Calculated properties

HSE06 predicts that Pt$_{2}$Nb (#71) ((001) biaxial strain, ε = -1.6%) has a theoretical band gap of 0.0 eV.

PBEsol gives Al$_{3}$PdSr (#107) a theoretical band gap of 0.0 eV.

HSE06 predicts that Zn$_{3}$NbMg$_{2}$ (#123) has a theoretical band gap of 0.0 eV.

DD-RSH-CAM gives Ga$_{2}$SiS (#122) (ε_[100] = +2%, uniaxial) (remark: doubtful: the step to a band edge, which was taken from another method's bands, may not hold here) a theoretical band gap of 2.0 eV.

sX-LDA predicts that SnPbGe4S2Te4 (Cm) has a theoretical band gap of 0.5 eV.

HISS predicts that PtY$_{2}$Si (#38) has a theoretical band gap of 0.0 eV.

HSE06 predicts that AuKICl (#8) has a theoretical band gap of 4.2 eV.

DD-r²SCANH predicts that cubic CdS (#216) (ε_[111] = +0.75%, uniaxial) has a theoretical band gap of 2.4 eV. Experiment gives unstrained CdS (cubic, F-43m) a band gap of 2.41 eV.

DD-r²SCANH predicts that Na$_{2}$GeMoN$_{4}$ (#82) has a theoretical band gap of 3.5 eV.

rMS-RPBEl gives Ag$_{4}$TiMg (#65) a theoretical band gap of 0.0 eV.

HISS predicts that GaKSe$_{2}$ (#140) (constrained to the KGaPo$_{2}$ lattice) has a theoretical band gap of 2.6 eV.

AM05 gives Li$_{2}$Au$_{4}$YLa$_{5}$ (#107) a theoretical band gap of 0.0 eV.

HLE16 predicts that CdMgSi$_{2}$Sb$_{2}$P$_{2}$ (#5) has a theoretical band gap of 1.3 eV.

HSE06 gives Pd$_{6}$YSi (#123) a theoretical band gap of 0.0 eV.

PBEsol+D4+SOC predicts that CuK$_{4}$RbSb$_{2}$ (#166) has a theoretical band gap of 0.8 eV.

B3PW91 predicts that Hg$_{7}$PbSSe$_{7}$ (#156) (remark: doubtful) has a theoretical band gap of 0.6 eV.

HSE06 gives Ga$_{2}$O$_{3}$ (#60) ((100) biaxial strain, ε = +2%) a theoretical band gap of 4.1 eV. Experiment gives unstrained Ga2O3 (β, C2/m) a band gap of 4.8 eV (298 K).

HSE06 predicts that MgSrBaP$_{2}$ (#8) has a theoretical band gap of 1.8 eV.

HSE06 gives Ag2Te (P212121) a theoretical band gap of 0.5 eV. Experiment gives Ag2Te (P21/c) a band gap of 0.01 eV.

HSE06 gives AlB2-type NbB$_{2}$ (+3.6% shear deformation between [11$\bar{2}$0] and [0001]) a theoretical band gap of 0.0 eV. Experiment gives unstrained NbB2 (P6/mmm) a band gap of 0 eV (a metal, no gap).

HSE12s+SOC predicts that Al$_{2}$Pt$_{2}$YMg (#164) has a theoretical band gap of 0.0 eV.

HSE06 predicts that pyrite-type ZnO$_{2}$ ((001) biaxial strain, ε = +2%) has a theoretical band gap of 4.3 eV. Experiment gives ZnO2 (Pa-3) a band gap of 4.5 eV (nanostructure, optical measurement).

r²SCAN predicts that high-pressure clinoenstatite (MgSiO$_{3}$) has a theoretical band gap of 5.6 eV. Experiment gives MgSiO3 (enstatite, Pbca) a band gap of 8.8 eV (300 K, normal-incidence specular reflectance).

SCAN0 gives SnIn$_{2}$MgO$_{6}$ (#146) (uniaxially strained by +1% along [1$\bar{1}$00], zero transverse strain) a theoretical band gap of 4.4 eV.